C8H20N14Ni (P-1): calculated and measured properties

Volume
- calculated, r2SCAN+rVV10: 7.96 Å³/atom
- expt.: 8.55 Å³/atom (293 K, diffraction)